Simulation summary

| compound | symmetry | system | functional | remark | V/N [A^3/atom] | experiment |
|---|---|---|---|---|---|---|
| Sc3SiC | Pm-3m | - | OFR2 | - | 17.1 | - |
| Mn2OsSi | F-43m | - | PET-OMat-S (machine-learned potential) | not the ground state | 12.2 | - |
| SnSi3CGe3 | Amm2, no. 38 | - | PBEsol | - | 18.4 | - |
| hcp iridium | P6_3/mmc, no. 194 | under biaxial strain of +3.6% in the (11-20) plane | MEAM (force field) | - | 14.9 | unstrained Ir (Fm-3m): volume = 14.15 Å³/atom (diffraction) |
| CdFe2SiP | I4mm, no. 107 | - | HSE06 | - | 13.3 | - |
| rhenium triboride (ReB3) | R-3m, no. 166 | - | r2SCAN | - | 9.1 | - |
| ordered ZnSe0.5Te0.5 | P-4m2, no. 115 | uniaxial strain ε = +0.5% along [001] | Stillinger-Weber (force field) | - | 25.7 | - |
| Ta2CrMn2Fe | C2/m, no. 12 | - | r2SCAN | doubtful | 13.7 | - |
| delafossite cuprous ferrite | - | - | r²SCAN+rVV10 | - | 11.2 | volume = 11.41 Å³/atom (diffraction) |
| Ti2Au2In3Ga | Fmmm | - | r²SCAN+SOC | - | 18.3 | - |
| Ta2AlCo5 | C222 | +2.4% uniaxial strain along [100] | PBEsol | - | 12.3 | - |
| K3YNb2O8 | P-3m1 | - | SevenNet-l3i5 (machine-learned potential) | - | 18.6 | - |